Formula; Symmetry; Theory; Volume [Å³/atom]; lab value
tetragonal CrYO4; I4_1/a; r2SCAN+U; 11.7; CrYO4 (I41/amd): volume 13.17 Å³/atom (diffraction)